Computed values

Y5ScSb6 (space group C2/m) by HSE06 -> calculated band-gap energy 0.0 eV
MgCdScN (magnesium cadmium scandium nitride) (space group R3m, no. 160) by AM05 -> calculated band-gap energy 0.0 eV
Ti-Nb-Cu compound Ti2NbCu12 (space group I4/m, no. 87), at 15 GPa by HSE06 -> calculated band-gap energy 0.0 eV
Mg-Co-Ir-Sn compound MgCoIrSn (space group F-43m, no. 216) by rSCAN -> calculated band-gap energy 0.0 eV
HgMg2S2Te (space group P3m1), -0.5% uniaxial strain along [0001] by r²SCAN -> calculated band-gap energy 0.0 eV
RuIr3O8 (ruthenium iridium oxide) (space group Immm, no. 71), -1% biaxial strain in the (100) plane by r²SCAN -> calculated band-gap energy 0.0 eV
WSn2S4Se2 (space group C2/m, no. 12) by rVV10 -> calculated band-gap energy 0.0 eV
Ba2IrHgN (space group P4/mmm) by HSE06 -> calculated band-gap energy 0.0 eV
C14N2H6TeSe (space group P1) by DD-RSH-CAM -> calculated band-gap energy 2.7 eV
Ta2SnO6 (tantalum tin oxide) (space group C2/c, no. 15), at 10 GPa by WC -> calculated band-gap energy 2.0 eV
AgCuAl2Se4 (silver copper aluminum selenide) (space group Amm2, no. 38) by B3LYP -> calculated band-gap energy 2.2 eV
Pt-Sn compound Pt2Sn3 (space group P2_1/m, no. 11) by BEEF-vdW -> calculated band-gap energy 0.0 eV
Pt-Cu compound PtCu3 (space group Pmm2, no. 25), -2% uniaxial strain along [010] by TASK -> calculated band-gap energy 0.0 eV; vs experiment: unstrained PtCu3 (disordered fcc (A1), Fm-3m): band gap 0 eV (metallic, no gap)
Ba2AsH (space group P4/nmm) by LDA -> calculated band-gap energy 0.6 eV
Sc2MnAuC (scandium manganese gold carbide) (space group P4/mmm, no. 123) by PBEsol+DMFT (remark: not the ground state) -> calculated band-gap energy 0.0 eV
C6H3F5O3Se (space group P-1, no. 2), at 1.5 GPa by optPBE-vdW -> calculated band-gap energy 3.3 eV
W-Ta-Ti compound WTa5Ti2 (space group P-4m2, no. 115) by HSE06 -> calculated band-gap energy 0.0 eV
Mn-Fe-Co-Ni compound MnFe2CoNi (space group Fmm2, no. 42) by HSE06 -> calculated band-gap energy 0.0 eV
Mg2AgAlS4 (magnesium silver aluminum sulfide) (space group Fmm2, no. 42) by HSE06 -> calculated band-gap energy 3.6 eV
Ca3GeO (space group Imma, no. 74) by HSE06 -> calculated band-gap energy 0.6 eV; vs experiment: band gap 0.8 eV (powder, diffuse reflectance)
Ga7AlTeSe7 (space group P3m1, no. 156), at 1 GPa by TASK -> calculated band-gap energy 1.6 eV
Li2CdTe2 (lithium cadmium telluride) (space group P2_1/m, no. 11), at 0.5 GPa by HSE06 -> calculated band-gap energy 1.4 eV
Si3NbC2N2 (space group R3m, no. 160) by HSE06 -> calculated band-gap energy 0.0 eV
Sr3Cu2Fe2O5S2 (space group I4/mmm, no. 139) by r²SCAN -> calculated band-gap energy 0.0 eV